{"formula": "CaPdF6", "sg": "Fm-3m", "xc": "r2SCAN meta-GGA", "volume per atom [Å³/atom]": 18, "experiment": "CaPdF6 (R-3): volume 14.18 Å³/atom (diffraction)"}
{"formula": "Cd4Bi", "sg": "P-3m1", "case": "on the lattice of In4Bi", "xc": "BEEF-vdW", "N(E) within ~0.2 eV of E_F [states/eV per atom]": 0.507}